| Crystal | Space group | Case | Method | Remark | Theoretical band gap [eV] | experiment |
|---|---|---|---|---|---|---|
| tetragonal Ba₃ZrTi₂O₉ | No. 123 | -1.5% biaxial strain in the (100) plane | HSE03 | - | 3.01 | - |
| trigonal Te | No. 152 | +0.75% biaxial strain in the (10-10) plane | HSE06+D3(BJ) | - | 0.60 | unstrained Te (P3121): band gap = 0.33 eV (0 K) |
| tetragonal CuBiOTe | No. 129 | +3% uniaxial strain along [001], other dimensions held | PBE | - | 0.00 | unstrained CuBiOTe (P4/nmm): band gap = 0.4 eV (optical measurement) |
| hexagonal ordered ScIn₀.₅Ga₀.₅O₃ | No. 187 | - | PBE | - | 2.29 | - |
| tetragonal perovskite PbTiO₃ | - | - | HSE06 | - | 3.22 | - |
| tetragonal SnCdO₂ | No. 99 | on the lattice of SnZnO2 | PBE+D3(BJ) | - | 0.39 | - |
| InGa2As2Bi | P3m1 | on the lattice of InGa2Sb2Bi | LAK | - | 0.00 | - |
| tetragonal CrTiN₂ | No. 123 | +2.4% uniaxial strain along [001] | PBEsol | - | 0.00 | - |
| trigonal ordered Ge₀.₅Si₀.₅C | No. 156 | - | HSE06@PBE | - | 2.61 | - |
| trigonal BaHfS₃ | No. 156 | - | LDA | - | 1.36 | - |
| tetragonal LuSiGeNbO₈ | No. 119 | - | HSE06 | - | 4.50 | - |
| trigonal ScB₅N₆ | No. 156 | on the lattice of AlB5N6 | r2SCAN+D3(BJ)-ATM+SOC | - | 0.00 | - |
| tetragonal ordered Hf₀.₅Ti₀.₅RuO₄ | No. 99 | - | mBJ | - | 2.07 | - |
| Ruddlesden-Popper Sr₂ZrO₄ | - | -1.5% biaxial strain in the (001) plane | LDA | - | 3.30 | - |
| perovskite CaTiO₃ | No. 62 | - | r2SCAN0 | - | 4.96 | band gap = 3.5 eV (powder) |
| YOBr | - | atomically thin sheet | LDA | - | 4.52 | - |
| tetragonal MgLa₂GeO₆ | No. 123 | - | HSE06@PBE | - | 4.71 | - |
| orthorhombic HfNbGe₄ | No. 22 | - | SCAN | - | 0.00 | - |
| TiAl3-type Pd3In | I4/mmm | started as I4/mmm (form 2) | LDA | - | 0.00 | - |
| orthorhombic WGa₂B₂ | No. 44 | - | PBEsol | - | 0.00 | - |
| rhombohedral SrZr₃O₆ | No. 155 | at 10 GPa | PBEsol | doubtful: the gap is so narrow that the bands may be crossed or inverted | 0.07 | - |
| rhombohedral Cs₂TlGaBr₃F₃ | No. 160 | on the lattice of Cs2TlGaCl3F3 | HSE06@PBE | - | 1.58 | - |
| monoclinic Ge₃SSeTe | No. 8 | +1.6% uniaxial strain along [001] | PBE | - | 0.15 | - |
| tetragonal PbSiC₂ | No. 115 | on the lattice of SnSiC2 | LDA | - | 1.13 | - |